| formula | space group | case | measured | method | atomic volume [Å³/atom] |
|---|---|---|---|---|---|
| COS | R3m | - | - | PBEsol+D3 | 17.7 |
| BaGeF6 | R-3m | - | volume 13.63 Å³/atom (diffraction) | DFT-r2SCAN | 13.8 |
| delta-Al3Pd2 | - | at 1.5 GPa | - | DFT-PBEsol | 15.6 |
| SnTi4GeAs2Te4 | #121 | - | - | BEEF-vdW | 21.0 |
| Sn2GeSi | #25 | - | - | rMS-RPBEl | 28.2 |
| CoTlCl3 | #194 | -0.8% biaxial strain in the (10-10) plane | - | DFT-HSE06 | 25.5 |
| InTi | #62 | - | - | r²SCAN+D3(BJ) | 18.8 |
| L12 PtFe3 | #221 | - | volume 12.97 Å³/atom (diffraction) | MACE-MPA-0 (machine-learned potential) | 13.1 |
| V2GaC | R3m | - | - | DFT-PBEsol | 11.6 |
| Sn2InMg9 | #123 | - | - | SG4 | 22.0 |
| Al5RhTi2 | #65 | - | - | DFT-PBEsol | 14.9 |
| Ba2AuAs | Fm-3m | - | - | SCAN | 31.6 |
| Ti5TaC3N3 | #99 | - | - | DFT-PBEsol | 9.8 |
| In2GaNaBr6 | #148 | - | - | PET-MAD-S 1.6 (machine-learned potential) | 30.9 |
| InLa7 | #225 | +3% uniaxial strain along [110] | - | MS0 | 33.7 |
| Cu2SiS3 | #44 | -1.5% biaxial strain in the (010) plane | - | DFT (LDA) | 16.4 |
| Na3ClF2 | #164 | - | - | DFT-HSE06 | 15.6 |
| Al2RhRu | #225 | - | - | DFT (LDA) | 12.9 |
| GaCuRhCa2 | #44 | at 1 GPa | - | DFT-PBEsol | 19.7 |
| NiTa3 | #223 | - | - | MACE-MPA-0 (machine-learned potential) | 16.1 |
| TaHfNbC3 | #44 | - | - | AM05 | 11.4 |
| Ga3Al3Ru2Mn4 | #139 | - | - | r²SCAN+rVV10 | 13.5 |
| Sn3Ge4C3 | #8 | - | - | DFT (LDA) | 17.0 |
| Al4NP2As | Pm | - | - | DFT-HSE06 | 17.9 |
| Mg2La2CuAgP4 | Cm | - | - | MACE-MPA-0 (machine-learned potential) | 21.3 |
| In3Sc2YS6 | #12 | - | - | DFT-PBEsol | 22.5 |
| Sc2SbAsO6 | #160 | +0.8% biaxial strain in the (10-10) plane | - | DFT-r2SCAN | 14.8 |
| HgBaS2 | #166 | - | HgBaS2 (Pmc21): volume 27.86 Å³/atom (296 K, diffraction) | DFT-HSE06 | 39.2 |
| Ga4PN2Sb | #6 | - | - | DFT-HSE06 | 16.6 |
| Zr2NbC | P-6m2 | - | - | HISS | 17.4 |
| Sn3CdPb2Se6 | #12 | - | - | DFT-PBEsol | 26.5 |
| CsPbCO3F | P-6m2 | +1.5% biaxial strain in the (0001) plane | unstrained CsPbCO3F (P-6m2): volume 18.35 Å³/atom (293 K, diffraction) | PET-OMat-S (machine-learned potential) | 19.2 |